First-principles data

Calculations on trigonal InN<sub>2</sub>Y in P3m1 with hybrid DFT (HSE06) yield a computed band gap of 1.62 eV. Calculations on a nanosheet of ordered Mg<sub>0.5</sub>Zn<sub>0.5</sub>Br<sub>2</sub> with DFT (PBE) yield a computed band gap of 3.89 eV. Calculations on trigonal AlGe<sub>2</sub>SbSe<sub>5</sub> in P3m1 (-0.8% biaxial strain parallel to (0001)) with HSE06@PBE yield a computed band gap of 0.51 eV. Calculations on trigonal AsGaInN in P3m1 ((0001) plane strained biaxially by +2%, remaining dimensions unchanged) with DFT (PBEsol) yield a computed band gap of 0.00 eV. With DFT (PBE), we obtain for hexagonal Fe<sub>3</sub>Ge<sub>2</sub>Mn<sub>3</sub> in P-6m2 (-4.5% axial strain in the [0001] direction) a computed band gap of 0.00 eV. With PBE0@PBE, we obtain for chalcopyrite BeN<sub>2</sub>Si (+2.4% [001] uniaxial strain, lateral dimensions fixed) a computed band gap of 5.51 eV. With DFT (r2SCAN), we obtain for alpha-AlH<sub>3</sub> a computed band gap of 3.07 eV. Experiment gives it an optical gap of 3.72 eV (powder, UV-vis diffuse reflectance absorption edge). With rSCAN, we obtain for Ni6InAs in P4/mmm (+2.4% biaxial strain in the (100) plane, other dimensions held) a computed band gap of 0.00 eV. Calculations on h-NSc (-1% axial strain in the [0001] direction) with WC yield a computed band gap of 0.32 eV. Experimentally, unstrained NSc (Fm-3m) has a band gap of 0.9 eV. With AM05, we obtain for monoclinic GeSc<sub>2</sub>Se<sub>2</sub>Te<sub>2</sub> in C2 (Imm2 ordering) a computed band gap of 0.23 eV. With r2SCAN+rVV10, we obtain for tetragonal AgAlCoCu in I-4m2 (+2% biaxial strain parallel to (001)) a computed band gap of 0.00 eV. Calculations on rhombohedral N<sub>2</sub>SiZn in R-3m with PBE0@PBE yield a computed band gap of 4.17 eV. Calculations on tetragonal InN<sub>4</sub>Sc<sub>2</sub>Y in I-4m2 (-2% axial strain in the [001] direction) with DFT (PBE) yield a computed band gap of 0.69 eV. Calculations on GaP with PBE0@PBE yield a computed band gap of 2.90 eV. When it is measured, the band gap is 2.24 eV (300 K). Calculations on B1 BaS (+2% axial strain in the [001] direction) with GW (G0W0 from PBE) yield a computed band gap of 3.41 eV. In the lab, unstrained BaS (rock salt, Fm-3m) shows a band gap of 3.8 eV. With HSE06@PBE, we obtain for rhombohedral BaBeTe<sub>2</sub> in R-3m a computed band gap of 1.22 eV. Calculations on trigonal CdS<sub>3</sub>Zn<sub>2</sub> in P3m1 with AM05+U yield a computed band gap of 1.77 eV. With GW (G0W0 from LDA), we obtain for hexagonal BN (+2% biaxial strain parallel to (0001)) a computed band gap of 4.73 eV. In the lab, unstrained BN (hexagonal (α-BN), P63/mmc) shows a band gap of 6.0 eV (approximate). Calculations on tetragonal AgAl<sub>2</sub>CuSe<sub>4</sub> in I-4 with DFT (PBEsol) yield a computed band gap of 0.90 eV. Calculations on cubic ordered Al<sub>0.75</sub>Ga<sub>0.25</sub>As in P-43m ((111) plane strained biaxially by +4.5%, remaining dimensions unchanged) with hybrid DFT (HSE06) yield a computed band gap of 1.24 eV. Experimentally, unstrained Al0.75Ga0.25As (alloy, F-43m) has a band gap of 2.0 eV (300 K, indirect, Schottky barrier photoresponse). Calculations on brookite O<sub>2</sub>Ti (+0.8% biaxial strain parallel to (010)) with PBE0 yield a computed band gap of 4.56 eV. In experiments on unstrained O2Ti (brookite, Pbca), the band gap is 3.0 eV. Calculations on W2SSe3 in P-3m1 with DFT (LDA) yield a computed band gap of 0.50 eV. Calculations on W4Se7Te in P3m1 (+3% biaxial strain in the (0001) plane, other dimensions held) with GFN1-xTB (tight binding) yield a computed band gap of 0.91 eV. Calculations on monoclinic ordered W<sub>0.125</sub>Mo<sub>0.875</sub>N in P2/m (+3% axial strain in the [100] direction) with DFT (PBE) yield a computed band gap of 0.00 eV. Calculations on tetragonal ordered Hf<sub>0.5</sub>Ti<sub>0.5</sub>O<sub>2</sub> in I-4m2 with PBE+U yield a computed band gap of 2.61 eV. Experimentally, Hf0.5Ti0.5O2 (orthorhombic, Pbcn) has an optical gap of 3.42 eV (film, annealed, indirect allowed transition, XPS Hf:Ti 0.38:0.62, optical absorption). Calculations on rhombohedral ordered Zn<sub>0.5</sub>Cd<sub>0.5</sub>Te in R3m (+1.5% biaxial strain parallel to (0001)) with PBE+D3(BJ) yield a computed band gap of 0.75 eV. With rVV10, we obtain for orthorhombic ordered SnS<sub>0.5</sub>Se<sub>0.5</sub> in Pmn2<sub>1</sub> (under an applied pressure of 2 GPa) a computed band gap of 0.57 eV. With hybrid DFT (HSE06), we obtain for a nanosheet of Ga<sub>2</sub>SeTe<sub>2</sub> a computed band gap of 0.00 eV. With HSE06@PBE, we obtain for tetragonal I<sub>2</sub>K<sub>2</sub>Na<sub>2</sub>O in I4/mmm (+1.2% biaxial strain parallel to (001)) a computed band gap of 2.98 eV. Calculations on rhombohedral Ag<sub>2</sub>NbO<sub>6</sub>Ta in R3 with HSE06@PBE yield a computed band gap of 3.67 eV. Calculations on antiperovskite BInSc<sub>3</sub> in Pm-3m (under an applied pressure of 12 GPa) with AM05 yield a computed band gap of 0.00 eV. Calculations on CdTe (+3.6% [001] uniaxial strain, lateral dimensions fixed) with WC yield a computed band gap of 0.50 eV. Measurements on unstrained CdTe (F-43m) find a band gap of 1.4 eV (298 K, direct).